Computed values

| crystal | space group | functional | heat of formation [eV/atom] | experiment |
|---|---|---|---|---|
| Ta2NiS5 | Cmcm | r2SCAN+D4 | -1.1 | - |
| wurtzite-derived zinc silicon nitride | - | r2SCAN0 | -1.0 | - |
| AlH3 (aluminum hydride) | R-3c | DFT (PBE) | 0.0 | formation enthalpy = -11.4 kJ/mol (powder, calorimetry) |
| NaSc(SeO3)2 | Pnma | revPBE+D3 | -1.7 | - |